DFT results

With MACE-MPA-0 (machine-learned potential), we obtain for Heusler Ru2TiSn an arithmetic mean of the Voigt and Reuss shear moduli of 118.9 GPa, a polycrystalline Young's modulus (Hill) of 305.3 GPa, an elastic constant C11 of 380.2 GPa, an elastic constant C12 of 162.8 GPa, an elastic constant C44 of 126.3 GPa and a Poisson's ratio from the Hill-averaged bulk and shear moduli of 0.284.
With MACE-MPA-0 (machine-learned potential), we obtain for HgCuTa2O6 (R32, #155) an arithmetic mean of the Voigt and Reuss shear moduli of 50.48 GPa, a polycrystalline Young's modulus (Hill) of 134.7 GPa, an elastic constant C11 of 204.9 GPa, an elastic constant C12 of 74.24 GPa, an elastic constant C13 of 109.2 GPa and an elastic constant C33 of 238.8 GPa.
When Se (P3121) is measured, the shear modulus is 6.46 GPa (gray), the Young's modulus is 24 GPa, the C11 is 19.8 GPa (single crystal), the C12 is 7.1 GPa (hexagonal, single crystal, 300 K) and the C13 is 26.2 GPa (hexagonal, single crystal, 300 K). Calculations on t-selenium with DFT-PBE yield an arithmetic mean of the Voigt and Reuss shear moduli of 6.53 GPa, a polycrystalline Young's modulus (Hill) of 15.98 GPa, an elastic constant C11 of 7.83 GPa, an elastic constant C12 of 2.58 GPa and an elastic constant C13 of 9.50 GPa.
Calculations on Cr3MnS4 (P2/m) with PET-OMat-S (machine-learned potential) (remark: not the ground state) yield an arithmetic mean of the Voigt and Reuss shear moduli of 41.83 GPa and a polycrystalline Young's modulus (Hill) of 108.7 GPa.